According to rigid-ion Morse (force field), ordered Ba$_{0.5}$Ca$_{0.5}$ZrO$_3$ (P4/mmm, no. 123) has an atomic volume of 14.4 Å³ per atom. At the PBEsol level, GePd$_3$Y (P4mm, no. 99) ((001) plane strained biaxially by +1%) shows a strain component in the direction normal to (001) of -1.063 %. At the SevenNet-l3i5 (machine-learned potential) level, Cr$_3$Mo (Cmmm, no. 65) (+1% [010] uniaxial strain) shows an atomic volume of 12.9 Å³ per atom. At the MACE-MPA-0 (machine-learned potential) level, Li3BiS3 (R3c) (at 5 GPa) shows an atomic volume of 17.7 Å³ per atom. At the PBEsol level, a sheet of WO2 shows a valence band maximum below the vacuum level of 6.34 eV. According to PBE+D3(BJ), trigonal elemental selenium (P3$_2$21, no. 154) (-3.6% (10-10) biaxial strain, out-of-plane dimension fixed) (remark: without LO-TO splitting) has a top zone-centre optical mode of 211 1/cm. In experiments on unstrained Se (trigonal, P3121), the highest zone-centre phonon is 237 cm⁻¹ (A1 mode, Raman scattering). At the PET-OMat-S+D3(BJ) (machine-learned potential) level, diantimony trisulfide (Sb$_2$S$_3$) (R-3m, no. 166) ((0001) plane strained biaxially by -2.4%) (remark: without LO-TO splitting) shows a top zone-centre optical mode of 304 1/cm. According to SCAN, AuITe$_2$ (Pmma, no. 51) (-2.4% axial strain along [010] at fixed cross-section) (remark: doubtful) has a density of states within about 0.2 eV of the Fermi energy of 0.067 states/eV per atom. According to PBEsol, Au$_3$Pd (I4/mmm, no. 139) (-0.75% [001] uniaxial strain) has an atomic volume of 16.3 Å³ per atom. At the r2SCAN level, LiVP3O10H (C2) shows a calculated band-gap energy of 0.80 eV. At the PET-MAD-S 1.6 (machine-learned potential) level, ordered Si$_{0.5}$Ge$_{0.5}$ (Ama2, no. 40) (+1.6% axial strain along [100] at fixed cross-section) shows a min. optical phonon freq. at Γ (imag. as negative) of 77.11 1/cm. At the LDA level, copper(I) gallium oxide (CuGaO$_2$) (Cmc2$_1$, no. 36) shows a density of states within about 0.2 eV of the Fermi energy of 0.384 states/eV per atom. According to LDA, B2 cobalt monoaluminide (Pm-3m, no. 221) has a K$_0$ of 205 GPa. In experiments on it, the bulk modulus is 162 GPa (CsCl type). At the r2SCAN level, alpha-tungstia (P4/nmm, no. 129) shows an atomic volume of 14.0 Å³ per atom. Experiment gives it a volume of 13.83 Å³/atom (diffraction). At the r2SCAN level, Ba2FeNbO6 (Fm-3m) shows a magnetic moment of 0.50 Bohr magnetons per atom. According to PBE, HgSSnTe (P4/mmm, no. 123) has a density of states within about 0.2 eV of the Fermi energy of 0.267 states/eV per atom and a Fermi velocity averaged over the Fermi surface of 7.315 10⁵ m/s. At the MACE-MPA-0 (machine-learned potential) level, Ce2Al2GeSi (Imm2) shows an atomic volume of 21.8 Å³ per atom. At the PBE level, ordered KCl$_{0.5}$Br$_{0.5}$ (P4/mmm, no. 123) (external pressure of 1.5 GPa) shows a lattice parameter a of 4.505 Å, a lattice parameter c of 6.371 Å, a density of 2.486 g/cm3, an average distance from each atom to its closest neighbor of 3.185 Å, a smallest first-neighbour distance of bromine of 3.185 Å and a longest center-to-vertex distance in the Br coordination polyhedron of 3.186 Å. According to PBE, Au$_2$In (P6$_3$/mmc, no. 194) has a ΔE$_f$ of -0.10 eV per atom. According to PBEsol, Ag$_3$Sb (Pmm2, no. 25) has a density of states within about 0.2 eV of the Fermi energy of 0.288 states/eV per atom and a Fermi velocity averaged over the Fermi surface of 9.444 10⁵ m/s. At the PET-OMat-S (machine-learned potential) level, B2 nickel monoaluminide (+2% axial strain along [110] at fixed cross-section) shows a strain energy of 4.115 meV/atom and a σ$_{uniaxial}$ (tensile > 0) of 5.365 GPa. At the PBEsol+SOC level, PtPdSi2 (Pmc21) (+2% uniaxial strain along [001]) shows a density of states within about 0.2 eV of the Fermi energy of 0.255 states/eV per atom. At the MS2 level, zinc monoselenide (ZnSe) shows a calculated band-gap energy of 1.68 eV. Measurements on ZnSe (F-43m) find a band gap of 2.7 eV (zincblende, 298 K). At the PBE level, La$_2$NP (R-3m, no. 166) ((0001) plane strained biaxially by -1.5%) shows a strain component in the direction normal to (0001) of 1.162 %.